Simulation summary

Formula	Symmetry	Case	experimental value	Method	Remark	Result
CoRh3Fe2Ga2	#69	-	-	GGA-PBEsol	-	electronic density of states near the Fermi level (within about 0.4 eV) 0.771 states/eV per atom; spin polarisation of the electronic states near the Fermi level -53.36 %; polycrystalline shear modulus in the Voigt-Reuss-Hill approximation 84.90 GPa; VRH Young's modulus 225.0 GPa; Γ-point frequency of the computational cell's topmost phonon branch 287.4 cm⁻¹; largest local spin magnetic moment μ_spin 3.022 μ_B
YScHf2Ag2	#2	-	-	r2SCAN+SOC	-	electronic density of states near the Fermi level (within about 0.4 eV) 0.802 states/eV per atom
Sr3TiAl2O9	#164	-	-	r²SCAN	-	electronic density of states near the Fermi level (within about 0.4 eV) 0.545 states/eV per atom
NbW2Mo9	#71	(010) in-plane biaxial strain of +1.5%	-	GGA-PBEsol	-	electronic density of states near the Fermi level (within about 0.4 eV) 0.589 states/eV per atom; direction-averaged in-plane stress σip (positive for tension) 6.599 GPa
L10 CoPt	P4/mmm	-	ordered moment = 1.7 μB (for Co, on a powder)	LDA (VWN)	-	electronic density of states near the Fermi level (within about 0.4 eV) 1.257 states/eV per atom; spin polarisation of the electronic states near the Fermi level -52.69 %; largest local spin magnetic moment μ_spin 1.845 μ_B
spinel MgV2O4	-	(001)-plane biaxial strain: +3%, cell clamped out of plane	MgV2O4 (Fd-3m): ordered moment = 0.47 μB (for V, the component along c, at a low temperature, by neutron diffraction, on a single crystal)	r2SCAN-L	not the ground state	electronic density of states near the Fermi level (within about 0.4 eV) 0.548 states/eV per atom; spin polarisation of the electronic states near the Fermi level 99.23 %; largest local spin magnetic moment μ_spin 1.842 μ_B
SnMo3S5Te3	#156	-	-	HSE06+D3(BJ)	doubtful	electronic density of states near the Fermi level (within about 0.4 eV) 0.150 states/eV per atom
ordered TiTa0.5Nb0.5Cu4	#12	-	-	GAM	-	electronic density of states near the Fermi level (within about 0.4 eV) 0.514 states/eV per atom
ordered Ti0.25Zr0.75Se0.25Te1.75	#6	-	-	HSE06+D3(BJ)	-	electronic density of states near the Fermi level (within about 0.4 eV) 0.230 states/eV per atom
ordered Ga2.5Al0.5N2As	#156	-	-	GGA-PBEsol	-	electronic density of states near the Fermi level (within about 0.4 eV) 0.132 states/eV per atom
NiCuAg2	#12	-	-	HSE	doubtful: the cell isn't fully relaxed	electronic density of states near the Fermi level (within about 0.4 eV) 0.248 states/eV per atom; spin polarisation of the electronic states near the Fermi level -6.29 %; Γ-point frequency of the computational cell's topmost phonon branch 209.2 cm⁻¹; largest local spin magnetic moment μ_spin 1.005 μ_B; ΔE_mix vs. R-3m NiCu3 and R-3m NiAg3 66.49 meV per atom
D0c Pt3Al	-	-	-	r2SCAN-L	-	electronic density of states near the Fermi level (within about 0.4 eV) 0.534 states/eV per atom
Al5N4P	#44	-	-	r2SCAN+SOC	-	electronic density of states near the Fermi level (within about 0.4 eV) 0.038 states/eV per atom
ordered PdIn0.25Ga0.75Sn	#215	-	-	r²SCAN	-	electronic density of states near the Fermi level (within about 0.4 eV) 0.352 states/eV per atom; Γ-point frequency of the computational cell's topmost phonon branch 188.6 cm⁻¹; ΔE_mix vs. F-43m PdInSn and F-43m PdGaSn 7.199 meV per atom
NbV3Ni8	#71	(001) in-plane biaxial strain of +0.5%	-	r²SCAN	-	electronic density of states near the Fermi level (within about 0.4 eV) 0.656 states/eV per atom; strain energy per atom 0.851 meV per atom; direction-averaged in-plane stress σip (positive for tension) 2.270 GPa
B5Al3P5As3	P3m1	-	-	GAM	-	electronic density of states near the Fermi level (within about 0.4 eV) 0.086 states/eV per atom
HfTi4S3Se7	P3m1	-	-	r2SCAN+D3(BJ)	-	electronic density of states near the Fermi level (within about 0.4 eV) 0.284 states/eV per atom
Al3BiSb2O6	#12	-	-	r²SCAN	-	electronic density of states near the Fermi level (within about 0.4 eV) 0.136 states/eV per atom; Γ-point frequency of the computational cell's topmost phonon branch 624.0 cm⁻¹; ΔE_mix vs. C2/m AlBiO2 and C2/m AlSbO2 -0.285 meV per atom
BaSrBi10	C2/m	-	-	GGA-PBEsol	-	electronic density of states near the Fermi level (within about 0.4 eV) 0.521 states/eV per atom
TiSn3Se8	#10	+3.6% uniaxial deformation along [100]	-	LDA (VWN)	-	electronic density of states near the Fermi level (within about 0.4 eV) 0.313 states/eV per atom
Ta2VN3	P-62c	-	-	GGA-PBEsol	-	electronic density of states near the Fermi level (within about 0.4 eV) 0.288 states/eV per atom; polycrystalline shear modulus in the Voigt-Reuss-Hill approximation 183.2 GPa; VRH Young's modulus 460.1 GPa; elastic tensor component C11 532.9 GPa; elastic tensor component C12 230.9 GPa; elastic tensor component C13 155.4 GPa
In5Al2As4Bi3	#160	-	-	r²SCAN	-	electronic density of states near the Fermi level (within about 0.4 eV) 0.069 states/eV per atom
ReMo3Se8	#187	-	-	r2SCAN+D3(BJ)	-	electronic density of states near the Fermi level (within about 0.4 eV) 0.304 states/eV per atom
Ta2C	Fd-3m	-	-	r2SCAN+SOC	-	electronic density of states near the Fermi level (within about 0.4 eV) 0.597 states/eV per atom